Computed values

InGa2N3 [I-4m2], +2% uniaxial strain along [001], other dimensions held / GW (G₀W₀@PBE) / calculated electronic band gap 1.29 eV
MgSr2TeO6 [P4/mmm], P4/mmm order with 33% unlike pairs / vdW-DF-cx / calculated electronic band gap 0.00 eV
Y6AlN7 [C2/m] / HSEsol / calculated electronic band gap 1.26 eV
c-boron monoarsenide / GW (G₀W₀@PBEsol) / calculated electronic band gap 1.79 eV; vs expt.: band gap 1.83 eV (zincblende, single crystal, UV-Vis transmission)
ZrNbMo2Si4 [Pmmm], on the lattice of ZrNbTi2Si4 / DFT (PBEsol) / calculated electronic band gap 0.00 eV
La$_{2}$Se$_{2}$HI [Pmm2, no. 25], under biaxial strain of +2% in the (100) plane / optB88-vdW / calculated electronic band gap 0.23 eV
Sn2GeSe6, sheet, +1.5% biaxial strain in its plane / DFT (PBEsol) / calculated electronic band gap 0.51 eV
HfPtSe$_{4}$ (hafnium platinum selenide) [C2/m, no. 12] / HSEsol / calculated electronic band gap 0.48 eV
La$_{2}$YAl$_{3}$O$_{9}$ (lanthanum yttrium aluminum oxide) [Cmmm, no. 65] / LAK / calculated electronic band gap 3.94 eV
Al8AsP3Sb4 [R3m], at 4.5 GPa / PBE0@PBE / calculated electronic band gap 1.52 eV
AlBN$_{2}$ [P3m1, no. 156], under biaxial strain of -3% in the (0001) plane / DFT (r2SCAN) / calculated electronic band gap 4.45 eV
lutetium orthoaluminate [C2/m, no. 12], under 6 GPa / DFT (PBE) / calculated electronic band gap 4.19 eV
HgCdSTe [Pmm2, no. 25] / hybrid DFT (HSE06) / calculated electronic band gap 0.57 eV
Mo$_{3}$TaS$_{5}$Se$_{3}$ [Pm, no. 6], uniaxially strained by -1.5% along [001] / optB88-vdW / calculated electronic band gap 0.00 eV
NaAg$_{4}$As$_{2}$ (sodium silver arsenide) [R-3m, no. 166] / r2SCAN+rVV10 / calculated electronic band gap 0.00 eV
Li$_{2}$TaNbO$_{6}$ (lithium tantalum niobium oxide) [R3, no. 146] / HSE06+D3(BJ) / calculated electronic band gap 5.02 eV
WVO$_{4}$ (tungsten vanadium oxide) [Cmmm, no. 65] / PW91 / calculated electronic band gap 0.00 eV
CrBi2S2Te2, sheet / hybrid DFT (HSE06) / calculated electronic band gap 0.00 eV
Mn$_{2}$GaAlSn$_{2}$ intermetallic [P4mm, no. 99], spins antiparallel between neighbouring (110) planes / LAK / calculated electronic band gap 0.00 eV
Mg$_{3}$Zn$_{3}$P$_{4}$ (magnesium zinc phosphide) [P-43m, no. 215] / HSE06+D3(BJ) / calculated electronic band gap 1.49 eV
rock-salt CdS [Fm-3m] / HSE06@PBE / calculated electronic band gap 1.11 eV; vs expt.: CdS (phase not stated): band gap 2.43 eV (298 K, direct, bulk value)
Ti$_{2}$TaCu$_{6}$Pt$_{3}$ intermetallic [Pmm2, no. 25] / DFT-LDA / calculated electronic band gap 0.00 eV
Zn$_{2}$Cd$_{4}$S$_{5}$Te [P3m1, no. 156], under 0.5 GPa / PBE0+D4 / calculated electronic band gap 1.78 eV
NiHfO3 [R-3] / hybrid DFT (HSE06) / calculated electronic band gap 4.97 eV